With PBEsol, we obtain for monoclinic ZrTi<sub>2</sub>PdSi<sub>4</sub> [Pm] (+0.5% biaxial strain in the (010) plane) a length of lattice vector a of 5.086 Å, a length of lattice vector b of 3.694 Å, a c-axis length of 6.526 Å, a crystal density of 5.498 g/cm³, an average nearest-neighbour interatomic distance of 2.494 Å and a shortest center-to-vertex distance in the Pd coordination polyhedron of 2.453 Å.
Calculations on monoclinic GaAl<sub>4</sub>BN<sub>6</sub> [Cm] with PBE yield a shortest center-to-vertex distance in the N coordination polyhedron of 1.578 Å and a distance from nitrogen to the furthest atom in its first coordination sphere of 1.972 Å.
With LAK, we obtain for a nanosheet of WMo<sub>3</sub>SSe<sub>7</sub> a theoretical direct gap E<sub>g</sub>,dir of 1.508 eV.
With PBEsol, we obtain for monoclinic Sc<sub>2</sub>In<sub>2</sub>GaN<sub>5</sub> [Cm] an aggregate shear-wave velocity V<sub>S</sub> of 3.992 km/s and a θ<sub>D</sub>^el of 587.6 K.
With PBEsol, we obtain for rhombohedral InGa<sub>2</sub>Al<sub>2</sub>P<sub>5</sub> [R3m] a conduction-band effective mass of 0.38 m0.
With MACE-MPA-0+D3(BJ) (machine-learned potential), we obtain for wurtzite InSb [P63mc] (-0.8% biaxial strain in the (0001) plane) (remark: without LO-TO splitting) a top zone-centre optical mode of 184 cm-1. Measurements on unstrained InSb (zincblende, F-43m) find a highest zone-centre phonon of 179.6 cm⁻¹ (300 K, polarized micro-Raman).
Calculations on rhombohedral BaSnO<sub>3</sub> [R-3] with PBEsol yield a theoretical direct gap E<sub>g</sub>,dir of 3.014 eV. In experiments on BaSnO3 (cubic perovskite, Pm-3m), the smallest direct gap is 3.1 eV (single crystal, optical transmission).
Calculations on tetragonal CdHgS<sub>2</sub> [P-4m2] (+2.25% shear strain between [110] and [001]) with PBEsol yield a ΔE vs. the undeformed cell of 0.990 meV/atom and a shear stress component of 0.564 GPa.